[LAK] Ti₂Se₃ [R-3c, #167], +0.5% (0001) biaxial strain: electronic DOS in a window of about ±0.2 eV centered on the Fermi energy = 0.486 states/eV per atom
[PBEsol] CdAlB₄ [Immm, #71]: lowest zone-centre optic mode frequency (negative when imaginary) = 128.7 cm⁻¹, total EPC strength λ = 0.392, electron mean free path at 300 K = 21.36 nm
[r2SCAN] LiAlSn₂O₆ [R3, #146]: lowest zone-centre optic mode frequency (negative when imaginary) = 178.1 cm⁻¹, direction-averaged optical dielectric constant = 3.732, polarization-averaged long-wavelength refractive index = 1.932, signed birefringence (nε − nω) = -0.009
[HSE06] Zr₂GaP [R-3m, #166]: lowest zone-centre optic mode frequency (negative when imaginary) = 150.7 cm⁻¹
[HSE06] ZnTe [I4/m]: V/N = 35 Å³/atom [measured: ZnTe (F-43m): volume 28.08 Å³/atom (diffraction)]
[PET-MAD-S 1.6 (machine-learned potential)] Zn₇Al [P-6m2, #187] (remark: without LO-TO splitting): highest-frequency Γ mode without LO–TO splitting = 326 cm⁻¹
[r²SCAN+D3(BJ)] IrTeI [P3m1, #156] (remark: doubtful: two programs disagree under rev-vdW-DF2): effective mass of electrons = 0.55 mₑ
[r2SCAN] In5NP4 [R3m], +1.5% uniaxial strain along [0001]: E_strain = 2.001 meV atom⁻¹, applied uniaxial stress (σ > 0 for tension) = 1.826 GPa
[r²SCAN+D3(BJ)] Bi7AsS12 [Pm]: formation energy from the elements = -0.5 eV atom⁻¹
[r2SCAN] Al₂Si₂S₃O₃ [P1, #1]: V/N = 14 Å³/atom
[LDA] CuAl5 [P-62m]: electronic DOS in a window of about ±0.2 eV centered on the Fermi energy = 0.399 states/eV per atom
[HSE06] Li₃RhO₄ [Cmmm, #65]: V/N = 9 Å³/atom